First-principles data

## hexagonal Sc2Sn3O9 [P6_3/mcm]
r²SCAN results
theoretical bandgap: 1.60 eV

## Bi2(SeO3)2(SeO4) [C2/c]
HSE06 results
theoretical direct band gap: 5.10 eV

## Ba3BiAs4 [Immm], (112) surface
r2SCAN+rVV10 results
electron work function: 3.40 eV

## CsCl-type RuAl (3 1 0)
r²SCAN results
electron work function: 4.18 eV

## InAs2Te [P4/mmm], (310) surface
r2SCAN+rVV10 results
remark: perhaps lowered by a distortion
surface energy γ: 0.18 J m-2

## Sm3NS3 [Pnma], interstitial Fe
the study of a defect in HSE06 (with r2SCAN's lattice and size correction) results
remark: 4f levels left out
deepest defect level from the nearest band edge (HSE06): 0.76 eV

## tetragonal Sr4CdO5 (3 1 0) [I4/m]
r²SCAN results
surface energy γ: 0.61 J m-2

## tetragonal CdZn4Se5 [I-4m2]
HSE06 results
theoretical direct band gap: 2.11 eV
theoretical band gap in the presence of spin-orbit coupling: 1.98 eV
observed: Cd0.2Zn0.8Se (alloy, zincblende, F-43m): band gap 2.37 eV (film, 300 K, spectroscopic ellipsometry)

## double perovskite Ba2MnMoO6 [Fm-3m]
r2SCAN+U results
energy lowering from the most stable collinear to a spiral spin structure: 0.0 meV per magnetic atom
magnitude of the spin-spiral wave vector q: 0 ° per nm
canting angle from collinear alignment of the spin spiral's closest spins that rotate relative to each other: 0.00 °
fraction of the spin-twist energy cost canceled by competing exchange interactions: 5 %

## chalcopyrite CuInSe2 [I-42d], interstitial H
a hydrogen-like model (on r2SCAN's band mass) results
remark: a hydrogen-like estimate
donor transition level below the conduction band minimum: 0.00 eV
deepest defect energy level (above the VBM or below the CBM, whichever is closer): 0.00 eV

## Fe6CoSi [R3m]
r2SCAN+rVV10 results
net spin moment: 2.05 μ_B/atom

## tetragonal Ag4Cd3Zn [P4/mmm]
r²SCAN results
net spin moment: 0.00 μ_B/atom